[PBEsol] 3C-SiC (F-43m), +2% biaxial strain in the (001) plane, other dimensions held: low-frequency dielectric constant = 10.6 [lab value: unstrained SiC (3C, F-43m): static permittivity = 9.7 (298 K)]
[LDA] Sn₃PbO₄ (Cm): hole effective mass (harmonic mean over directions) = 0.887 m_0
[PBEsol] pyrochlore Ta₂Cd₂O₇: polycrystalline shear modulus in the Voigt-Reuss-Hill approximation = 87.10 GPa, Young's modulus (Voigt–Reuss–Hill average) = 222.7 GPa, elastic constant C11 = 274.3 GPa, elastic constant C12 = 113.7 GPa, elastic constant C44 = 91.95 GPa
[PBE] AlNi₆Co (P4/mmm), in the TiNi₆Al lattice: mean nearest-neighbour distance = 2.512 Å, average distance from the Co site to its 12 nearest neighbors = 2.516 Å
[Stillinger-Weber (force field)] Hg2Cd2S3Se (P3m1): lowest q = 0 optical phonon frequency ν_opt (minus sign if imaginary) = 43.04 cm⁻¹
[PBE] Ta2CrSi6 (C222): mean atomic volume = 13.9 Å³ per atom
[SevenNet-0 (machine-learned potential)] CuNa₃O₃ (P4₂/mnm), -1.5% equibiaxial strain in (110): mean atomic volume = 13.4 Å³ per atom [lab value: unstrained CuNa3O3 (Cmce): volume = 12.85 Å³/atom (diffraction)]
[PBE] NbWS2Se2 (P3m1) (remark: doubtful: it includes the strain energy of another functional's geometry): heat of formation = -0.78 eV atom⁻¹
[PBEsol] MgGe₂SnTe₅ (P3m1), -1.5% [0001] uniaxial strain: density of states within about 0.2 eV of the Fermi energy = 0.570 states/eV per atom
[r2SCAN] Cu₂CaS₂ (I4/mmm): heat of formation = -1.01 eV atom⁻¹
[PBE+D3(BJ)] rutile ZnF₂ (P4₂/mnm), strained +1.5% in shear between [001] and [100]: calculated energy gap = 3.44 eV [lab value: unstrained ZnF2 (P42/mnm): band gap = 7.0 eV]
[BKS (force field)] rutile-type SiO₂: ΔE relative to P41212 = -107.5 meV per atom
[PBE] Al3PAs2 (Imm2), +1% uniaxial strain along [100]: mean atomic volume = 22.7 Å³ per atom
[PBE0@PBE] Li₂H₂OSe (Pm): calculated minimum direct band gap = 4.430 eV
[PBEsol] gamma-Ni: Debye characteristic temperature from elastic data = 521.0 K [lab value: Debye temperature = 390 K (295 K)]
[PBE] KScCd2F8 (Cm), on the lattice of KScZn2F8: effective mass of electrons = 0.67 m_0